Simulation summary

CsIO3 in R3m / PBEsol+D3(BJ) / electron band mass 0.54 m_e
corundum-type In2O3 in R-3c / M06-SX / electron band mass 0.20 m_e; vs lab value: In2O3 (Ia-3): electron mass 0.3 m_e (density-of-states)
Zn4Cd2Se3S3 in P1 / r2SCAN meta-GGA / electron band mass 0.14 m_e
Al2InSc3N6 in Amm2 / r²SCAN-L (remark: doubtful) / electron band mass 0.38 m_e
Cd5SeTe4 in I-4 / PBEsol+D3 / electron band mass 0.06 m_e
Mo3Se2S2Te2 in Cm, 1.5 GPa / r²SCAN+SOC (remark: doubtful) / electron band mass 0.64 m_e
Ge2SnTiO6 in Fm-3m / r2SCAN meta-GGA / electron band mass 0.31 m_e
ordered Ga0.4Al0.6N in Imm2, shear strain of +4.5% between the [001] and [100] directions / DFT (PBEsol) / electron band mass 0.25 m_e
RbKCdO2 in I4mm, +3% biaxial strain in the (001) plane, other dimensions held / revTPSS / electron band mass 0.66 m_e
Ge2H12B2N2 in P2_1/c / DFT-LDA / electron band mass 0.69 m_e
Cd3PbSeTe3 in Pmm2, (001)-plane biaxial strain: +0.5% / WC / electron band mass 0.25 m_e
Li6PO5Br in F-43m, (001)-plane biaxial strain: +1% / DFT (PBEsol) / electron band mass 0.54 m_e
wurtzite ZnSe, uniaxially strained by -3% along [11-20] / r2SCAN meta-GGA / electron band mass 0.13 m_e; vs lab value: unstrained ZnSe (F-43m): electron mass 0.17 m_e
CsHI2 in I4/mcm, uniaxially strained by -1.5% along [100] / HSE06 hybrid DFT / electron band mass 0.66 m_e
SnOsTaLi in F-43m / optB88-vdW / electron band mass 0.42 m_e
InScK2O4 in P-6m2, (0001) plane strained biaxially by +2%, remaining dimensions unchanged / r2SCAN meta-GGA / electron band mass 0.49 m_e